Computed values

With r2SCAN+rVV10, we obtain for zinc-blende aluminum arsenide (F-43m, cubic) a volume of 22.7 Å³ per atom. Experimentally, AlAs (F-43m) has a volume of 22.67 Å³/atom (diffraction).
With r2SCAN+rVV10, we obtain for an YZn(100) [Pm-3m]/LiCoO2(10-14) [R-3m] stack (remark: this method failed a lab check: work of separation) a work of separation of 3.12 J/m².
Calculations on Cmcm InBr(010) on Fm-3m BaO(100) with r2SCAN+rVV10 yield a work of separation of 0.464 J/m², a shortest distance across of 2.26 Å and an interface dipole of 1.42 eV.
Calculations on β-quartz GeO2 (P6222) with r2SCAN yield a calculated band gap of 4.03 eV. When GeO2 (rutile, P42/mnm) is measured, the band gap is 4.68 eV.